Within AM05, Ca₂ZrRuO₆ in #123 (remark: not the ground state; doubtful) is found to have a largest single-site spin moment (m_max) of 0.001 Bohr magnetons.
Within r²SCAN+rVV10, VOCl in #59 ((001) in-plane biaxial strain of +0.75%) is found to have a largest single-site spin moment (m_max) of 1.528 Bohr magnetons, a ΔE vs. the undeformed cell of 1.125 meV atom⁻¹ and an average in-plane stress (tensile positive) of 1.461 GPa. When unstrained VOCl (orthorhombic, Pmmn) is measured, the ordered moment is 1.48 μB (for V, 4 K).
Ba4MoMn3O12 in Im-3m was studied in r²SCAN, where its largest single-site spin moment (m_max) equals 3.550 Bohr magnetons.
LiNbO3-type MnSnO₃ was studied in PBEsol, where its largest single-site spin moment (m_max) equals 4.236 Bohr magnetons.
Gd₂MnAlO₆ in #148 (P = 8 GPa) was studied in PBE, where its largest single-site spin moment (m_max) equals 6.790 Bohr magnetons.
InMnH₃ in #160 was studied in HSEsol, where its largest single-site spin moment (m_max) equals 1.182 Bohr magnetons.
Mg2Mn3O5 in C2/m was studied in PBE+U, where its largest single-site spin moment (m_max) equals 4.590 Bohr magnetons.
Within LAK, Cs2NaCrF6 in Fm-3m is found to have a largest single-site spin moment (m_max) of 2.843 Bohr magnetons.
Within PBE, Mn₇CrP₂As₄ in #8 is found to have a largest single-site spin moment (m_max) of 2.600 Bohr magnetons.
Cu₂NiO₂F in #164 was studied in PBE+U, where its largest single-site spin moment (m_max) equals 1.720 Bohr magnetons.
Pb₂TiMnO₆ in #225 was studied in LDA (remark: not the ground state), where its largest single-site spin moment (m_max) equals 2.394 Bohr magnetons.
Within r²SCAN, K₄CoZn₃F₁₂ in #65 is found to have a largest single-site spin moment (m_max) of 2.760 Bohr magnetons.
BiCr₆SbO₁₂ in #216 was studied in r²SCAN, where its largest single-site spin moment (m_max) equals 3.220 Bohr magnetons.
Within PBE+U, Na2CoO2 in C2/c is found to have a largest single-site spin moment (m_max) of 2.620 Bohr magnetons.
CsCoNiF₆ in #74 was studied in r²SCAN, where its largest single-site spin moment (m_max) equals 3.200 Bohr magnetons.
GaFeO₃ in #155 ((112̄0) in-plane biaxial strain of +2.4%) was studied in optB88-vdW (remark: not the ground state), where its largest single-site spin moment (m_max) equals 4.067 Bohr magnetons. Measurements on unstrained GaFeO3 (Pc2_1n, Pna21) find an ordered moment of 3.9 μB (for Fe, Fe1 site).
Within r²SCAN, NiO in #166 is found to have a largest single-site spin moment (m_max) of 1.531 Bohr magnetons. When NiO (R-3m) is measured, the ordered moment is 2 μB (rhombohedral, for Ni, neutron diffraction).
Within PBE+U, Cr2S3O10 in P21/m is found to have a largest single-site spin moment (m_max) of 3.760 Bohr magnetons.
Within HSE06, Fe₄O₅ in #63 is found to have a largest single-site spin moment (m_max) of 3.736 Bohr magnetons.
NiPS₃ in #12 ((001) in-plane biaxial strain of +1%) was studied in LDA, where its largest single-site spin moment (m_max) equals 0.931 Bohr magnetons, its ΔE vs. the undeformed cell equals 2.225 meV atom⁻¹ and its average in-plane stress (tensile positive) equals 2.063 GPa. In the lab, unstrained NiPS3 (monoclinic layered honeycomb, C2/m) shows an ordered moment of 1.05 μB (for Ni, quoted from earlier experiment).
KCrSe₂ in #166 was studied in PBE, where its largest single-site spin moment (m_max) equals 2.849 Bohr magnetons.
PbFe₂HfO₆ in #155 was studied in r²SCAN (remark: not the ground state), where its largest single-site spin moment (m_max) equals 4.132 Bohr magnetons.
Cr2PCl in R3m was studied in RPBE, where its largest single-site spin moment (m_max) equals 3.773 Bohr magnetons.
Ba2ZrMnO6 in P4/mmm was studied in PBEsol, where its largest single-site spin moment (m_max) equals 2.888 Bohr magnetons.
Within LDA, BaFe₂SnO₆ in #146 is found to have a largest single-site spin moment (m_max) of 3.547 Bohr magnetons.
Within HSEsol, DyPtBi in F-43m is found to have a largest single-site spin moment (m_max) of 4.975 Bohr magnetons.
A sheet of NiClI was studied in r²SCAN, where its largest single-site spin moment (m_max) equals 1.441 Bohr magnetons.
MgMnF₄ in #65 was studied in PBE, where its largest single-site spin moment (m_max) equals 4.583 Bohr magnetons.
barium monoferrite (BaFe2S4) in I4/m was studied in LDA, where its largest single-site spin moment (m_max) equals 2.540 Bohr magnetons.
SbVO₄ in #65 (in the unit cell of SbNbO₄) was studied in PBEsol (remark: doubtful), where its largest single-site spin moment (m_max) equals 1.058 Bohr magnetons.
GdScO₃ in #62 was studied in MS2, where its largest single-site spin moment (m_max) equals 6.828 Bohr magnetons.
Gd₃Cu₃Bi₄ in #220 was studied in PBE+U, where its largest single-site spin moment (m_max) equals 6.930 Bohr magnetons.